Computed values

With HSEsol, we obtain for BiLiS2 (Fd-3m) a calculated minimum vertical gap between the valence and conduction bands of 2.62 eV, a calculated density of 5.59 g/cc and a formation energy ΔEcp relative to the most competing phases of -4 meV atom⁻¹.
With r²SCAN+U, we obtain for TiCu2Gd2PrLaO10 (P2_1) (remark: 4f levels left out) a calculated minimum vertical gap between the valence and conduction bands of 1.78 eV.
With r²SCAN, we obtain for 2H-NbLiS2 a V/N of 15.8 A^3/atom. In the lab, it shows a volume of 15.49 Å³/atom (diffraction).
With r²SCAN, we obtain for delafossite copper aluminum oxide (R-3m) a calculated minimum vertical gap between the valence and conduction bands of 2.85 eV.
With r²SCAN+D4, we obtain for Sb4As2Te3 (P-3m1) an imaginary part of the interband dielectric function averaged over 800–2500 nm of 42.5.
Calculations on wurtzite BeS (P63mc) (temperature: 300, grain: 20) with r²SCAN+rVV10 yield a lattice thermal conductivity κL in the c direction at 300 K from the phonon BTE with the r2SCAN functional of 123.50 W m-1 K-1.
With r²SCAN+rVV10, we obtain for YTe2 (Immm) a V/N of 30.4 A^3/atom.
Calculations on Ru2TiSb (I4/mmm) (gap: HSE06) with an index that was given by hand (remark: with an index that was given by hand) yield a two-pitch best-focus delta of the mask of 14.5 nm, a photomask dense-line image contrast of 92.3 %, a film RI at 193 nm of 0.90 and a film extinction coefficient at 193 nm of 2.17.
With HSE, we obtain for Sc3ZnMgBiS8 (R3m) a calculated minimum vertical gap between the valence and conduction bands of 2.35 eV, a calculated density of 3.69 g/cc and a formation energy ΔEcp relative to the most competing phases of 30 meV atom⁻¹.
With r²SCAN, we obtain for WCrSi4 (P6422) a K0 of 223 GPa.
With r²SCAN, we obtain for YCa3O4 (R-3m) a V/N of 13.7 A^3/atom.
With HSE, we obtain for calcite-type FeBO3 (R-3c) (wavelength: 193) a 193 nm refractive index calculated with the HSE06 hybrid functional of 1.63 and a birefringence Δn (λ = 193 nm, HSE06 bands) of 0.121.
Calculations on ordered ZnSb1.5As0.5 (P2_1/c) (temperature: 600, bands: hse06, carriers: holes, doping: 19) with perturbation theory (r²SCAN) yield an electronic dielectric constant supplied to AMSET of 14.2.
Calculations on CdSb2I2 (R-3m) (temperature: 300) with Boltzmann equation in r²SCAN+D4 yield a lattice thermal conductivity (κxx + κyy + κzz)/3 at 300 K (r2SCAN, BTE) of 1.84 W m-1 K-1, a r2SCAN BTE phonon thermal conductivity κph in the direction of poorest heat conduction at 300 K of 0.14 W m-1 K-1, a ratio of maximum to minimum directional lattice thermal conductivity at 300 K from the Boltzmann transport equation with the r2SCAN functional of 19.38, a mean relative spectral width of the phonon modes at 300 K from Boltzmann transport theory at the r²SCAN level of 4.20 % and an off-diagonal fraction κOD/κL at 300 K (BTE, r2SCAN) of 3.00 %.
Calculations on TiZr2GeO8 (I-4) with r²SCAN+rVV10 yield a V/N of 10.5 A^3/atom.
With r²SCAN, we obtain for WMo2Tc3Al (P4/mmm) an E_form of -0.19 eV atom⁻¹.
Calculations on ordered Ta0.5Nb0.5N(10-3) (Pm) with r²SCAN yield a surface formation energy of 2.89 J m⁻².
With r²SCAN, we obtain for PbCs2Ge (R3) a calculated density of 4.90 g/cc, a formation energy ΔEcp relative to the most competing phases of 12 meV atom⁻¹ and a cohesive energy Ec of 2.37 eV atom⁻¹.
Calculations on NaSbTeO6 (P321) (wavelength: 248, thickness: 2000, diameter: 80, bias: 5, gap: HSE06, bands: semilocal, shift: 0.97) with AMSET (on r²SCAN's bands) (remark: with an input set by hand) yield a μe in the photodiode of 99.2 cm² V⁻¹ s⁻¹ and a photodiode hole mobility μh of 1.7 cm² V⁻¹ s⁻¹.
With r²SCAN, at 300 K with vibrations, we obtain for Zn3Cu3Nd2Ge3 (P-62m) a mean atomic volume at T = 300 K (r²SCAN, lattice vibrations included) of 18.15 A^3/atom.
With r²SCAN, we obtain for Hf7Cs2O15 (C2/m) an E_form of -3.49 eV atom⁻¹.
With r²SCAN, we obtain for Re3ON (R-3m) a calculated bandgap energy of 0.00 eV.
Calculations on Mg3SbAs (P3m1) with r²SCAN+rVV10 yield a calculated density of 3.82 g/cc, a formation energy ΔEcp relative to the most competing phases of 37 meV atom⁻¹ and a cohesive energy Ec of 2.86 eV atom⁻¹.
Calculations on Li5Al4 (P-3m1) (spin-orbit: if heavy) with r²SCAN yield a r2SCAN resistivity of a square wire of width 8 nm at 300 K, including any spin-orbit correction of 29.7 μΩ·cm.
Calculations on NbO (Pm-3m) with r²SCAN, with independent particles yield a film extinction coefficient at 248 nm of 1.62 and a film RI at 248 nm of 1.89.
With Boltzmann transport with scattering in proportion to the density of states (r²SCAN's bands fitted to HSE06's, with spin-orbit coupling), we obtain for Y2TeSe2 (Immm) (temperature: 300, bands: hse06, doping: 19) a Seebeck coefficient α at 300 K for 10¹⁹ cm⁻³ electron doping with relaxation time τ ∝ 1/DOS of -151 μV K⁻¹ and a Seebeck coefficient at 300 K and a hole concentration of 10¹⁹ cm⁻³ (scattering rate proportional to the DOS) of 126 μV K⁻¹.
Calculations on Te3Se3 (R-3) with HSE yield a calculated bandgap energy of 1.45 eV. Experiment gives Se0.5Te0.5 (alloy, P3121) an optical gap of 0.75 eV (approximate, nominal composition, optical absorption).
Calculations on Au3GdO6 (P6_3/mmc) with r²SCAN yield a calculated density of 8.99 g/cc, a formation energy ΔEcp relative to the most competing phases of 116 meV atom⁻¹ and a cohesive energy Ec of 4.13 eV atom⁻¹.
With a switching path (energies and Berry phases in r²SCAN+U), we obtain for NbFePbCaO6 (R3) an intrinsic coercive electric field Ec of 1.8 MV/cm.
With r²SCAN, we obtain for InGa3O8H4 (Pm) an E_form of -1.66 eV atom⁻¹.
Calculations on MoNS (P6_3/mmc) with r²SCAN yield a r2SCAN electronic dielectric constant of 12.73.
With Meep, on r²SCAN+rVV10 with the gap of HSE06, we obtain for AlYH6 (R-3m) an efficiency of one zone of a flat lens at a wavelength of 532 nm of 60 %.